{"compound": "tetragonal Co2 Si2 Zr1", "space_group": "#139", "system": "-1.5% uniaxial strain along [001]", "method": "GGA-PBEsol", "calculated band gap [eV]": 0.00}
{"compound": "rhombohedral Al1 Ga1 In2 O6", "space_group": "#146", "method": "HSE06@PBE", "calculated smallest direct gap [eV]": 3.607}
{"compound": "trigonal La1 O3 Sc1", "space_group": "#156", "system": "at 1.5 GPa", "lab value": "La1 O3 Sc1 (Pnma) at ambient pressure: volume 13.31 Å³/atom (diffraction)", "method": "GGA-PBEsol", "volume [Å³ per atom]": 13.4}
{"compound": "tetragonal BaTiO3", "system": "+1.6% biaxial strain in the (100) plane", "method": "PW91", "remark": "doubtful: it includes the strain energy of another functional's geometry", "energy relative to the unstrained cell [meV/atom]": -8.072}
{"compound": "Hf2Pt2Se3S5", "system": "sheet, +3% biaxial strain in its plane", "method": "HSE06@PBE", "ionization energy [eV]": 6.39}
{"compound": "ScGa2AlO6", "space_group": "R3", "method": "HSE03", "calculated band gap [eV]": 5.30}
{"compound": "Ca2MgCr2O7", "space_group": "Cmc21", "method": "PBE+U", "formation energy [eV per atom]": -2.62}
{"compound": "orthorhombic ordered Zr0.25Ti0.75Si2", "space_group": "#38", "system": "-1.5% uniaxial strain along [100]", "method": "r²SCAN", "remark": "doubtful: the average over energy may be far from the value at the Fermi level itself, and can even change the other way", "density of states within about 0.4 eV of the Fermi level [states/eV per atom]": 0.271}
{"compound": "cubic Au1 Nb3", "space_group": "#223", "system": "on the lattice of Nb3Rh", "method": "GGA-PBEsol", "density of states within about 0.2 eV of the Fermi level [states/eV per atom]": 1.361}
{"compound": "La1 Te3", "system": "2D sheet, on the lattice of ThTe3", "method": "HSE", "calculated band gap [eV]": 0.00}
{"compound": "double perovskite MgLa2TiO6", "system": "-0.8% uniaxial strain along [100]", "method": "GGA-PBEsol", "remark": "doubtful", "hole mass (harmonic mean over directions) [m_e]": 1.299}
{"compound": "anatase-type ZrO2", "space_group": "I41/amd", "lab value": "ZrO2 (phase not stated): formation enthalpy -1100.6 kJ/mol, or -3.8023 eV/atom (298 K)", "method": "GGA-PBEsol", "formation energy [eV per atom]": -3.52}